- WTiSi2 (Pmc21, no. 26), +1.5% uniaxial strain along [010]: r²SCAN calculated E_g 0.00 eV
- MgCdSeTe (P3m1, no. 156): PBE0@PBE calculated E_g 2.34 eV
- In5P3As2 (I-4m2, no. 119): optB88-vdW (remark: doubtful: the gap is so narrow that the bands may be crossed or inverted) calculated E_g 0.10 eV; vs observed: In5P3As2 (alloy, F-43m): band gap 0.93 eV (film, 4 K, photoluminescence)
- GaB5N4Sb2 (Amm2, no. 38): r2SCAN+D3(BJ) calculated E_g 0.00 eV
- Al2PCl2Br (P2/m, no. 10), +3% shear strain between [001] and [010]: PBE+D3(BJ) (remark: doubtful: the cell may not be fully relaxed) calculated E_g 1.92 eV
- Al4ZrC4 (P-3m1, no. 164), +3% shear strain between [11-20] and [0001]: GGA-PBE calculated E_g 0.00 eV
- BaSnHf2O6 (Amm2, no. 38), +1.5% uniaxial strain along [100]: PBE0@PBE calculated E_g 5.17 eV
- sulvanite-type Cu3NbS4: GGA-PBE calculated E_g 1.66 eV
- polar orthorhombic HfO2 (Pca21, no. 29), +0.5% uniaxial strain along [100]: HSE06@PBE calculated E_g 6.24 eV; vs observed: unstrained HfO2 (monoclinic, P21/c): band gap 5.7 eV
- W2Mo2S3Se5 (P3m1, no. 156): HSE06@PBE calculated E_g 1.07 eV
- ZnSe (P63mc, no. 186), on the lattice of ZnS: GGA-PBE calculated E_g 1.85 eV; vs observed: unstrained ZnSe (wurtzite, P63mc): band gap 2.83 eV
- ScGaAs2O8 (P-4, no. 81), on the lattice of ScGaP2O8: HSE calculated E_g 5.83 eV
- MnFeNi6 (P4/mmm, no. 123), +0.75% biaxial strain in the (001) plane: GGA-PBE calculated E_g 0.00 eV
- Ga4TeSe3 (P3m1, no. 156): r2SCAN+D4 calculated E_g 1.02 eV
- Mg6SnZnSe8 (C2/m), -3% biaxial strain in the (001) plane, other dimensions held: GGA-PBE calculated E_g 0.22 eV
- YRh2Si2 (I4/mmm, no. 139), at 6 GPa: WC calculated E_g 0.00 eV
- CdI2-type HfSe2: LDA calculated E_g 0.15 eV; vs observed: band gap 1.13 eV
- CdHgS2 (P3m1), +2.4% biaxial strain in the (10-10) plane, other dimensions held: HSE06@PBE calculated E_g 0.98 eV
- In4GaAlAs6 (P3m1, no. 156), +2.4% biaxial strain in the (0001) plane: HSE calculated E_g 0.57 eV
- WTiCAl (R3m, no. 160): PW91 calculated E_g 0.00 eV
- PbBi (C2/m, no. 12), -0.5% uniaxial strain along [100]: GGA-PBEsol calculated E_g 0.00 eV
- Pb2ZrTiO6 (Pmm2, no. 25): HSE calculated E_g 3.68 eV
- FeAs4 (C2/c, no. 15): mBJ calculated E_g 0.83 eV
- SnGeS2 (R3m): GW (G0W0 from PBE) (remark: doubtful) calculated E_g 0.39 eV
- diamond (C): PBE0 calculated E_g 6.04 eV; vs observed: band gap 5.47 eV (diamond, 300 K)
- InGaAl2O6 (Cm, no. 8): HSE06@PBE calculated E_g 4.49 eV
- h-BN (P63/mmc, no. 194): LDA calculated E_g 3.38 eV; vs observed: band gap 6.4 eV (hexagonal, approximate)
- zinc-blende GaP: HSE calculated E_g 2.34 eV; vs observed: band gap 2.26 eV (zinc blende, indirect)
- Ca2Cd2SbAsI2 (Fmm2), +3.6% shear strain between [001] and [100]: GGA-PBEsol calculated E_g 1.12 eV
- Al2NP (P3m1, no. 156): HSE calculated E_g 0.21 eV
- TaNbAsP (Imm2, no. 44): rev-vdW-DF2 calculated E_g 0.00 eV
- 3R-MoS2 (R3m), +2.25% biaxial strain in the (0001) plane: GW (G0W0 from PBE) calculated E_g 1.01 eV